LiGeTe2 (#2) was studied in DD-r2SCANH with spin-orbit coupling, where its calculated band gap equals 1.08 eV. ThNiSn (F-43m) was studied in HSE, where its calculated band gap equals 0.55 eV. Within HSE, Cs24Cr7WO28 (#1) is found to have a calculated band gap of 2.35 eV. Within HSE06+D3, Ag2GeS3 (#36) is found to have a calculated band gap of 1.77 eV. Experimentally, Ag2GeS3 (Cmc21) has a band gap of 1.98 eV (optical absorption edge). Within r²SCAN, ordered CdTe0.25Se0.75 (#121) is found to have a calculated band gap of 1.01 eV. ZnInAsSe (#160) was studied in HSE06+D3, where its calculated band gap equals 1.11 eV. Hg3BeTe4 (I-42m) was studied in G0W0 with spin-orbit coupling, where its calculated band gap equals 0.65 eV. Within r2SCANh, Pb15Tm8SnSb8O48 (P1) (remark: 4f levels left out) is found to have a calculated band gap of 3.55 eV. Within G0W0 with spin-orbit coupling, ordered CdSiAs1.5P0.5 (#5) is found to have a calculated band gap of 1.86 eV. Mg2CdSe3 (#9) was studied in DD-RSH-CAM with spin-orbit coupling, where its calculated band gap equals 3.49 eV. Within GW (G0W0 from r2SCAN), TiSi2O6 (#5) is found to have a calculated band gap of 7.71 eV. TiTa8 (#139) was studied in GGA-PBEsol, where its calculated band gap equals 0.00 eV. V5C2 (P-1) was studied in r²SCAN, where its calculated band gap equals 0.00 eV. Within HSE, perovskite calcium zirconium sulfide (#62) is found to have a calculated band gap of 2.03 eV. Within HSE, Ba3Hf2O7 (#139) is found to have a calculated band gap of 5.21 eV. Within r²SCAN, Y5Si2Te2 (#64) is found to have a calculated band gap of 0.00 eV. Within HSE, Sn7RuW8O32 (#5) is found to have a calculated band gap of 2.03 eV. Within HSE, ordered Zr0.5Ti0.5O2 (#13) is found to have a calculated band gap of 4.80 eV. As measured, Zr0.5Ti0.5O2 (alloy, Pbcn) has a band gap of 3.65 eV (diffuse reflectance at room temperature). okayamalite (Ca2SiB2O7) (start: r²SCAN) was studied in GW (G0W0 from r2SCAN), where its calculated band gap equals 9.08 eV. ordered LiSn0.5Si0.5S2 (#121) was studied in HSE06+D3, where its calculated band gap equals 2.40 eV. half-Heusler ZrCoSb was studied in HSE, where its calculated band gap equals 1.57 eV. CrNbI6 (#146) was studied in HSE, where its calculated band gap equals 0.94 eV. Within HSE, Ho2MgO4 (#227) (remark: 4f levels left out) is found to have a calculated band gap of 5.44 eV. Within HSE, Mo2O4(P2O7) (#62) is found to have a calculated band gap of 4.22 eV.